Computed values

Cr2BiTe6 (space group P-31m), spins ferromagnetic / PBEsol+SOC / density of states N(E) averaged over approximately EF ± 0.4 eV: 0.522 states/eV per atom / largest on-site spin moment: 2.631 μB / maximum magnitude of the site-projected orbital moment: 0.024 μB
rhombohedral BiInS3 (space group R3m, no. 160), at the lattice parameters of BiInSe3 / HISS+SOC / average electron effective mass: 0.38 m_e
WIrNi2 (space group I4/mmm) / DFT (LDA) (remark: doubtful: it includes the strain energy of another functional's geometry) / ΔEf: -0.13 eV atom⁻¹
rhombohedral PbCd6S7 (space group R3m, no. 160) / DFT (PBEsol) / average electron effective mass: 0.20 m_e
hexagonal LaZnGa (space group P63mc, no. 186) / PET-MAD-S 1.6 (machine-learned potential) / ΔEf: -0.64 eV atom⁻¹
Co3Ga2Ge2 (space group R-3m) / DFT (PBEsol) / density of states N(E) averaged over approximately EF ± 0.2 eV: 0.300 states/eV per atom
orthorhombic TiMnIrPt (space group Pmmm, no. 47) / DFT (LDA) / ΔEf: -0.60 eV atom⁻¹
orthorhombic TiSiC2 (space group Pmc21, no. 26) / RPA@r2SCAN / ΔEf: -0.15 eV atom⁻¹
tetragonal Mo8Ru (space group I4/mmm, no. 139) / DFT (PBEsol) / compression modulus: 282 GPa
tetragonal NaAgZnSnS4 (space group I-4, no. 82), (100) biaxial strain, ε = +3% / DFT (PBEsol) / energy relative to the unstrained structure: 5.226 meV/atom / mean in-plane stress σ∥ (positive = tensile): 1.206 GPa
Fe3Si (space group Fm-3m), +2.4% uniaxial strain along [001], other dimensions held / DFT (r2SCAN) / density of states N(E) averaged over approximately EF ± 0.2 eV: 0.690 states/eV per atom / avg. Fermi velocity vF: 4.241 10⁵ m/s / spin polarization near EF: -49.88 % / largest on-site spin moment: 2.739 μB [observed: unstrained Fe3Si (Fm-3m): ordered moment = 2.4 μB (for Fe)]
NbC (space group P-6m2) / MACE-MPA-0 (machine-learned potential) / stiffness matrix element C44: 48.58 GPa / νH: 0.389 [observed: NbC (Fm-3m): Poisson's ratio = 0.227]
monoclinic ordered Hg0.2Zn0.8S0.4Te0.6 (space group Cm, no. 8) / DFT (r2SCAN) / calculated E_gap: 1.01 eV
orthorhombic LiCa5Cd5Sn (space group Imm2, no. 44) / DFT (r2SCAN) / crystal density: 4.666 g/cm3 / mean NN distance: 3.129 angstrom / cell length a: 5.273 angstrom / unit-cell parameter b: 15.80 angstrom / lattice parameter c: 7.587 angstrom / average first-shell bond length around the Cd site: 3.346 angstrom
Pb2ScBiO6 (space group Fm-3m) / HSEsol / calculated E_gap: 3.57 eV
tetragonal ZrSnSe2S2 (space group P-4, no. 81), (110) biaxial strain, ε = +1.6% / DFT (PBEsol) / energy relative to the unstrained structure: 1.021 meV/atom / mean in-plane stress σ∥ (positive = tensile): 0.465 GPa
orthorhombic Ba2HgSbBi (space group Cmc21, no. 36), (001) biaxial strain, ε = +1.5% / hybrid DFT (HSE06) / calculated lowest direct band-gap energy E_dir: 0.262 eV
monoclinic Sc2TlInSe4 (space group P2/m, no. 10) / hybrid DFT (HSE06) / calculated lowest direct band-gap energy E_dir: 1.011 eV / mh* (harmonic average over directions): 0.214 m_e
ilmenite-type LiNbO3, under +3.6% shear between [1-100] and [0001] / DFT (PBEsol) / calculated E_gap: 3.94 eV [observed: unstrained LiNbO3 (R3c): band gap = 4.19 eV (ultraviolet reflectivity)]
MnAuZn6 (space group P4/mmm), spins alternating (110) planes / MS0 / net magnetic moment μ: 0.00 μB/atom
triclinic As2SO2 (space group P1, no. 1), 56% unlike-species pairs, P1 ordering / HSE06+D3 / total energy with respect to the C2-ordered phase: -32.83 meV/atom
trigonal CaPdPO6 (space group P312, no. 149) / DFT (PBEsol) / ΔEf: -1.73 eV atom⁻¹
Mn3CoRuGe3 (space group P6322) / MS-B86bl / density of states N(E) averaged over approximately EF ± 0.4 eV: 0.653 states/eV per atom / spin polarization near EF: -36.91 % / largest on-site spin moment: 3.378 μB
trigonal Sn2ZnSb2 (space group P3m1, no. 156) / hybrid DFT (HSE06) / average volume per atom: 28.0 Å^3/atom
trigonal MgLaCu2Sb2 (space group P-3m1, no. 164) / DFT (LDA) (remark: doubtful: it includes the strain energy of another functional's geometry) / ΔEf: -0.51 eV atom⁻¹
trigonal LaScAl2O6 (space group P-3m1, no. 164), uniaxially strained by +0.5% along [11-20] / PET-OMat-S (machine-learned potential) / average volume per atom: 12.1 Å^3/atom
monoclinic ordered Mg0.4Cd0.4Hg0.2Te (space group Cm, no. 8), (001) biaxial strain, ε = -1% / DFT (r2SCAN) / average electron effective mass: 0.13 m_e
triclinic Co4Pd5PtNi2 (space group P1, no. 1), 35% unlike-species pairs, P1 ordering / hybrid DFT (HSE06) (remark: doubtful: it includes the strain energy of another functional's geometry) / energy per atom referenced to the P1-ordered phase with 40% unlike pairs: 3.407 meV/atom
rhombohedral YAgSe2 (space group R-3m, no. 166), at the lattice parameters of ScAgSe2 / WC / mh* (harmonic average over directions): 0.263 m_e
trigonal Na3Ag3Zn2NiO6 (space group P31m, no. 157) / MN15-L (remark: doubtful: the average over energy may be far from the value at the Fermi level itself, and can even change the other way) / density of states N(E) averaged over approximately EF ± 0.4 eV: 0.184 states/eV per atom
L12 VCo3, (001) biaxial strain, ε = +1.6% / TM / density of states N(E) averaged over approximately EF ± 0.2 eV: 0.744 states/eV per atom / avg. Fermi velocity vF: 2.823 10⁵ m/s / energy relative to the unstrained structure: 7.790 meV/atom / mean in-plane stress σ∥ (positive = tensile): 6.901 GPa
orthorhombic InGa2P2Sb (space group Imm2, no. 44), (010) biaxial strain, ε = +0.5% / PET-OMAD-S (machine-learned potential) / energy relative to the unstrained structure: 0.420 meV/atom / mean in-plane stress σ∥ (positive = tensile): 0.556 GPa